Computed values

We ran PBEsol on Nb5Cu [P4/mmm] and found that its atomic volume is 17 Å³ per atom. We ran SCAN+rVV10 on AlTa2 [P6_3/mmc, hexagonal] and found that its atomic volume is 17 Å³ per atom. We ran optB86b-vdW on Ag [Fm-3m] (-1.5% biaxial strain in the (111) plane) and found that its atomic volume is 17 Å³ per atom. Experiment gives unstrained Ag (Fm-3m) a volume of 16.87 Å³/atom (diffraction). When Pt5In [P-62m] is calculated with vdW-DF-cx, the atomic volume is 16 Å³ per atom. When LuInV2O8 [I-4m2] is calculated with PBEsol+U, the atomic volume is 13 Å³ per atom. We ran AM05 on HAlO2 [R3m, rhombohedral] and found that its atomic volume is 8 Å³ per atom. Measurements on HAlO2 (Pnma) find a volume of 7.38 Å³/atom (diffraction). We ran AM05 on Ru6ZrSi4 [P-6m2, hexagonal] and found that its atomic volume is 14 Å³ per atom. We ran HSE12 on AuAg [Pmma] and found that its atomic volume is 18 Å³ per atom. When YAcNa2Te3S [Pm, monoclinic] is calculated with PET-OMat-S (machine-learned potential), the atomic volume is 33 Å³ per atom. We ran PBEsol on ZnCd5O6 [P-4m2, tetragonal] and found that its atomic volume is 19 Å³ per atom. We ran r²SCAN on CSi2 [C2/m, monoclinic] and found that its atomic volume is 13 Å³ per atom. We ran Stillinger-Weber (force field) on ordered Cd0.75Hg0.25S0.5Te0.5 [R3m, rhombohedral] and found that its atomic volume is 29 Å³ per atom. When ordered Hf0.5Ti0.5Se2 [C2/m, monoclinic] is calculated with r2SCAN+rVV10, the atomic volume is 24 Å³ per atom. When GaAgSc [P-6m2, hexagonal] is calculated with optB88-vdW, the atomic volume is 19 Å³ per atom. We ran PBEsol on BaPbLu4O8 [Amm2] (+1.5% biaxial strain in the (001) plane) and found that its atomic volume is 15 Å³ per atom. When ordered In0.5Ga0.5P [Cmmm, orthorhombic] (at 3 gigapascals) is calculated with GFN1-xTB (tight binding), the atomic volume is 24 Å³ per atom. When Ga3Rh2Ru [P4/mmm, tetragonal] is calculated with PBEsol, the atomic volume is 13 Å³ per atom. When Sc2CuAgSe4 [I-42m, tetragonal] (-0.75% [001] uniaxial strain) is calculated with AM05, the atomic volume is 25 Å³ per atom. We ran r²SCAN on C7Ge4Si [P3m1] and found that its atomic volume is 11 Å³ per atom. When TaTi2YO8 [I-4m2, tetragonal] is calculated with MACE-MPA-0 (machine-learned potential), the atomic volume is 13 Å³ per atom. When ordered Hf0.5Ti2.5MoGa2 [C2/m, monoclinic] (biaxially strained by +0.8% in the (001) plane) is calculated with PET-OMAD-S (machine-learned potential), the atomic volume is 16 Å³ per atom. We ran PET-OMAD-S+D3(BJ) (machine-learned potential) on GaInZnSeS2Te [P1, triclinic] and found that its atomic volume is 24 Å³ per atom. When IrMoSi [Imma, orthorhombic] is calculated with PBEsol, the atomic volume is 14 Å³ per atom. We ran BLYP on CdCsP [P4/nmm, tetragonal] and found that its atomic volume is 34 Å³ per atom.